Computed values

Mg8AuBe7Si16P32 [I-4]; DFT-r2SCAN (remark: the magnetic order is undecided); maximum on-site magnetic moment 0.13 μ_B; net magnetization 0.01 T
Sc11Ga20RuO48 [F222]; DFT-r2SCAN (remark: the magnetic order is undecided); maximum on-site magnetic moment 3.43 μ_B; net magnetization 0.07 T; energy by which FM order is favored over the best competing order 0.0 meV per magnetic atom
Ti3Bi [Cmcm]; DFT-r2SCAN; maximum on-site magnetic moment 0.78 μ_B; net magnetization 0.00 T; magnitude of the spin polarisation of the Fermi-level density of states 0.00 %; energy by which FM order is favored over the best competing order -31 meV per magnetic atom
double perovskite Ca2FeReO6; DFT-r2SCAN; maximum on-site magnetic moment 3.73 μ_B; net magnetization 0.31 T; magnitude of the spin polarisation of the Fermi-level density of states 100 %; energy by which FM order is favored over the best competing order 29 meV per magnetic atom; vs lab value: ordered moment 4 μB (for Fe, give or take 0.2, in one of two coexisting monoclinic phases, at 2 K, by neutron diffraction, on a powder), saturation moment per atom 0.312 μB (polycrystal, 4 K, extraction magnetometry at 30 T)
ZrCoGa [P-62m]; DFT-r2SCAN (remark: the magnetic order is undecided); maximum on-site magnetic moment 0.98 μ_B; net magnetization 0.07 T; magnitude of the spin polarisation of the Fermi-level density of states 6 %; energy by which FM order is favored over the best competing order -27 meV per magnetic atom
ReCo5Al4 [P4/mmm]; DFT-r2SCAN; maximum on-site magnetic moment 1.25 μ_B; net magnetization 0.00 T; magnitude of the spin polarisation of the Fermi-level density of states 0.00 %; energy by which FM order is favored over the best competing order -19 meV per magnetic atom
Ca16RhSi7O32 [Cm]; DFT-r2SCAN; maximum on-site magnetic moment 1.26 μ_B; net magnetization 0.05 T
Mn2CoRu [F-43m]; DFT-r2SCAN; maximum on-site magnetic moment 3.63 μ_B; net magnetization 0.58 T; magnitude of the spin polarisation of the Fermi-level density of states 56 %; energy by which FM order is favored over the best competing order -220 meV per magnetic atom
gamma′-Fe3NiN; DFT-r2SCAN; maximum on-site magnetic moment 2.57 μ_B; net magnetization 1.94 T; magnitude of the spin polarisation of the Fermi-level density of states 72 %; energy by which FM order is favored over the best competing order 102 meV per magnetic atom; vs lab value: saturation moment per atom 1.44 μB
Ba7Sr8MoO16 [C2/m]; DFT-r2SCAN; maximum on-site magnetic moment 2.16 μ_B; net magnetization 0.00 T; energy by which FM order is favored over the best competing order -4 meV per magnetic atom
Mn3Pt12In [Im-3m]; DFT-r2SCAN; maximum on-site magnetic moment 4.09 μ_B; net magnetization 0.67 T; magnitude of the spin polarisation of the Fermi-level density of states 15 %; energy by which FM order is favored over the best competing order 41 meV per magnetic atom
Na15Ba12RhAs16 [Cm]; r2SCANh (remark: the magnetic order is undecided); maximum on-site magnetic moment 0.94 μ_B; net magnetization 0.02 T